First-principles data

ordered Mn₃In₀.₅Ga₀.₅C in Fm3̄m, cubic (1:1 superlattice) was studied in r²SCAN, where its magnetic moment equals 1.57 μB per atom.

Within PBEsol, TiClF in P63/mmc (remark: doubtful) is found to have a magnetic moment of 0.28 μB per atom.

Within r²SCAN, MoVTeSSe2 in P3m1 (2 + 2 superlattice) is found to have a magnetic moment of 0.17 μB per atom.

Within LDA, a free-standing 2D crystal of MnS₂ (2L, θ = 180°, S atop Mn) is found to have a magnetic moment of 0.89 μB per atom.

NiCoFe in P3m1, trigonal was studied in r²SCAN, where its magnetic moment equals 1.78 μB per atom. Experimentally, Fe0.333Co0.333Ni0.333 (alloy, Fm-3m) has a saturation moment per atom of 1.702 μB (5 K, SQUID magnetometry).

A sheet of VTe2 (two layers, parallel, Te over a hollow) was studied in WC, where its magnetic moment equals 0.31 μB per atom.

Within PBEsol, CrZrCN in P3m1, trigonal is found to have a magnetic moment of 0.41 μB per atom.

Within PBE, CuCo in P3̄m1, trigonal is found to have a magnetic moment of 0.80 μB per atom.

A sheet of VS2 was studied in LDA, where its magnetic moment equals 0.00 μB per atom.

Within PBE, CrTiN₂ in P4/mmm, tetragonal (3:3 superlattice) (remark: not the ground state) is found to have a magnetic moment of 0.57 μB per atom.

Within PBE, Ni₂Pt₂Co₂FeMn in Pmmm, orthorhombic (2:2 superlattice) is found to have a magnetic moment of 1.44 μB per atom.

MnFeCo in I4mm was studied in LDA, where its magnetic moment equals 1.82 μB per atom.